formula & space group & case & observed & functional & remark & result \\
\hline
PtNO2F6 & Cmmm & - & - & r2SCAN meta-GGA & - & N(E) within ~0.2 eV of E$_{F}$ 0.518 states/eV per atom; spin polarisation of the electronic states near the Fermi level -93.27 %; maximum atom-resolved spin moment 0.428 Bohr magnetons \\
ordered Mg$_{0.25}$Cd$_{0.25}$Zn$_{0.5}$Se$_{0.75}$S$_{0.25}$ & Cm, #8 & - & - & MACE-MPA-0+D3(BJ) (machine-learned potential) & - & transverse elastic wave velocity in the polycrystal 2.061 km/s; Debye temperature from elastic wave velocities 238.8 K \\
GeHfO$_{8}$Zr$_{2}$ & P-42m, #111 & - & - & MACE-MPA-0 (machine-learned potential) & - & average volume per atom 11.1 Å³ per atom \\
P$_{3}$PdSi$_{2}$ & Imm2, #44 & - & - & r2SCAN meta-GGA & - & N(E) within ~0.2 eV of E$_{F}$ 0.124 states/eV per atom; ħω_p (directional average) 2.123 eV; directionally averaged resistivity–mean free path product 57.69 10⁻¹⁶ Ω m² \\
Ta$_{2}$W$_{4}$Nb intermetallic & R-3m, #166 & - & - & WC & - & computed electronic band gap 0.00 eV \\
ordered TiSSe$_{0.5}$Te$_{0.5}$ & P3m1, #156 & - & - & HSE06 hybrid DFT & - & N(E) within ~0.2 eV of E$_{F}$ 0.268 states/eV per atom \\
Ti$_{4}$NbCo$_{5}$ intermetallic & P4/mmm, #123 & - & - & DFT (PBEsol) & - & lattice parameter a 2.888 Å; cell length c 15.39 Å; mass density 7.489 g/cm3; average nearest-neighbor distance ⟨d$_{NN}$⟩ 2.521 Å \\
Mg$_{4}$YSc$_{3}$Ir$_{2}$ intermetallic & Amm2, #38 & -2.25% isotropic strain within the (010) plane & - & r2SCAN meta-GGA & doubtful: two programs disagree under PBEsol & cell length c 20.85 Å \\
Ta$_{2}$V$_{3}$Cu intermetallic & R-3m, #166 & - & - & PET-OMat-S (machine-learned potential) & without LO-TO splitting & highest Γ-point phonon frequency 334 1/cm \\
I$_{2}$S$_{2}$Sn$_{3}$ & C2/m, #12 & - & - & DFT (PBEsol) & - & ΔH$_{f}$ -0.56 eV per atom \\
SiC (carborundum) & I2$_{1}$2$_{1}$2$_{1}$, #24 & at 20 gigapascals & SiC (24-layer polytype, R3m) at ambient pressure: volume = 10.37 Å³/atom (diffraction) & DFT-LDA & - & average volume per atom 9.8 Å³ per atom \\
ordered Hg$_{0.75}$Zn$_{0.25}$S$_{0.5}$Te$_{0.5}$ & Pmm2, #25 & -1.2% isotropic strain within the (001) plane & - & Stillinger-Weber (force field) & - & E(ε) − E(0) 1.376 meV/atom; average in-plane stress (tensile positive) -0.674 GPa \\